Crystal & Space group & System & experiment & Theory & Remark & Result \\
\hline
Rh$_5$CoAl$_4$ (1 1 0) & P4/mmm & film thickness 6.3 Å & - & N12 & - & density of states within about 0.2 eV of the Fermi level 0.721 states/eV per atom; spin polarisation near the Fermi level -25.85 %; largest spin moment on one atom 1.956 μB \\
SnSb$_3$ & Pmm2 & neutral interstitial H (H$_{\mathrm{i}}$), calculated in a cell of 32 atoms & - & HSE06 & - & density of states within about 0.4 eV of the Fermi level 0.333 states/eV per atom \\
Ti$_6$Si$_2$CN$_2$ & C2 & - & - & r²SCAN & - & formation energy -0.89 eV per atom \\
K$_3$VO$_4$ (1 0 0) & I$\bar{4}$2m & film thickness 11.1 Å & - & r²SCAN & - & ionization potential 4.76 eV \\
BeH$_2$ & I$\bar{4}$2d & - & BeH2 (Ibam): volume 8.09 Å³/atom (diffraction) & r²SCAN & - & volume 8.1 Å³ per atom \\
Sr$_4$Au$_5$Ge$_3$ & Cm & Zn atom occupying an Au lattice site (Zn$_{\mathrm{Au}}$) (site 4 of 5), sublattice concentration 1/15 & - & HSE06 & - & substitution energy 0.52 eV \\
KNaMnH$_6$ & F$\bar{4}$3m & - & - & r²SCAN & - & volume 12.9 Å³ per atom \\
FeIr$_2$Rh (1 1 0) & Pmm2 & film thickness 4.3 Å & - & HSE06 & not the ground state; doubtful: it includes the strain energy of another functional's geometry & surface energy 2.22 J/m² \\
RhAu$_2$Zn$_3$ & P4/mmm & - & - & TASK & - & density of states within about 0.4 eV of the Fermi level 0.244 states/eV per atom \\
Ca$_3$Sc$_2$HfAs$_6$ & C2/m & neutral As monovacancy (V$_{\mathrm{As}}$) (site 2 of 2), 36-atom supercell, elemental reference states & - & r2SCAN+rVV10 & doubtful: it includes the strain energy of another functional's geometry & formation energy 1.28 eV \\
PtGeS (1 0 0) & Pca2$_1$ & film thickness 11.7 Å & - & MVS & - & calculated band gap 0.26 eV \\
ZrWMoN$_2$ (0 1 0) & Cc & film thickness 5.2 Å & - & PBEsol & - & work function 3.43 eV \\